First-principles data

## ScInN2 in R-3m, +2% biaxial strain in the (10-10) plane
MACE-MPA-0 (machine-learned potential) results
lowest optical phonon frequency at Γ (imaginary shown as negative): 75.93 cm-1

## hexagonal BaTiO3 in P63/mmc, +1% uniaxial strain along [0001]
SevenNet-0+D3(BJ) (machine-learned potential) results
average volume per atom: 13.4 Å³/atom
expt.: unstrained BaTiO3 (P63/mmc): volume 13.21 Å³/atom (296 K, diffraction)

## tetragonal niobium telluride Nb₅Te₄ in I4/m
PET-OMat-S (machine-learned potential) results
average volume per atom: 22.7 Å³/atom
expt.: volume 21.63 Å³/atom (diffraction)

## tetragonal C1 Ge3 in P-4m2, (110)-plane biaxial strain: +2.4%
GFN1-xTB (tight binding) results
N(E) within ~0.2 eV of EF: 0.027 states/eV per atom
energy difference ΔE with respect to the unstrained lattice: 9.855 meV/atom
mean in-plane stress (negative in compression): 3.453 GPa

## simple cubic Sn
PBEsol results
bulk modulus B0: 54 GPa
expt.: Sn (tetragonal, I41/amd): bulk modulus 55.4 GPa (298 K)

## monoclinic O4 Se1 Zn1 in P2/c
CHGNet 0.3.0 (machine-learned potential) results
remark: without LO-TO splitting
top zone-centre optical mode: 737 cm-1

## Li2HfO3 in C2/m, +1% biaxial strain in the (001) plane
PBE results
energy difference ΔE with respect to the unstrained lattice: 2.143 meV/atom
mean in-plane stress (negative in compression): 3.074 GPa

## monoclinic sodium silver indium sulfide NaAgIn₂S₄ in C2/m
PET-MAD-S 1.6+D3(BJ) (machine-learned potential) results
lowest optical phonon frequency at Γ (imaginary shown as negative): 32.01 cm-1

## InGa3As2Sb2 in P3m1, +2.4% biaxial strain in the (0001) plane
r2SCAN results
lowest optical phonon frequency at Γ (imaginary shown as negative): 34.10 cm-1

## trigonal indium gallium phosphide In₂GaP₃ in P3m1
PET-OMat-S (machine-learned potential) results
average volume per atom: 24.6 Å³/atom

## high quartz (SiO₂)
MACE-MPA-0+D3(BJ) (machine-learned potential) results
energy relative to the Imma phase: -28.59 meV/atom

## In3BP3Sb in P3m1
PET-OMat-S (machine-learned potential) results
remark: without LO-TO splitting
top zone-centre optical mode: 475 cm-1

## CuPt-ordered InGaAs₂, (0001)-plane biaxial strain: +1.5%
PBEsol results
out-of-plane strain ε⊥ for the (0001) orientation: -0.831 %

## Mo in Fm-3m
LDA results
average volume per atom: 15.3 Å³/atom
expt.: Mo (Im-3m): volume 15.58 Å³/atom (diffraction)

## trigonal indium aluminum arsenide In₂AlAs₃ in P3m1, with the lattice vectors of In₂AlSb₃
PET-OMat-S (machine-learned potential) results
elastic tensor component C44: 21.51 GPa
νH: 0.016
longitudinal sound velocity vl (polycrystalline): 3.407 km/s
shear sound speed (polycrystalline): 2.389 km/s
Debye characteristic temperature from elastic data: 237.6 K

## tetragonal La₂IrIn₈ intermetallic in P4/mmm, (001)-plane biaxial strain: +3.6%
CHGNet 0.3.0 (machine-learned potential) results
energy difference ΔE with respect to the unstrained lattice: 6.057 meV/atom
mean in-plane stress (negative in compression): 1.099 GPa

## zinc-blende CuCl, (110)-plane biaxial strain: +0.75%
PBE+D3(BJ) results
average volume per atom: 19.3 Å³/atom
expt.: unstrained CuCl (F-43m): volume 19.90 Å³/atom (diffraction)

## rhombohedral lead cadmium telluride PbCdTe₂ in R-3m, uniaxial [0001] strain of -1.2%
r2SCAN results
mean lateral strain ε_lat: 0.421 %

## orthorhombic Al1 B3 N4 in Pmm2
PBE+D3(BJ) results
electron band mass: 0.68 m₀

## cubic molybdenum carbide MoC in F-43m
r2SCAN results
N(E) within ~0.2 eV of EF: 0.574 states/eV per atom
Fermi-surface average of vF: 4.122 10⁵ m/s

## GaTaC2 in P63mc
PBE results
hole eff. mass (directional harmonic avg.): 1.001 m₀

## V2TaNbO8 in Pm, spins alternating (010) planes
LDA results
average volume per atom: 10.5 Å³/atom

## hexagonal cesium niobium aluminum germanide Cs₃NbAl₂Ge₃ in P-62m
PET-OMat-S (machine-learned potential) results
bulk modulus B0: 27 GPa

## Ba2ZnTeO6 in Fm-3m
BLYP results
electron band mass: 0.19 m₀